How well do first-principles methods describe CsMo3O9 (C2/m)?

Volume
- calculated, r2SCAN+U: 15.58 Å³/atom
- calculated, DFT (r2SCAN): 15.52 Å³/atom
- calculated, r2SCAN+rVV10: 14.89 Å³/atom
- lab: 15.06 Å³/atom (diffraction)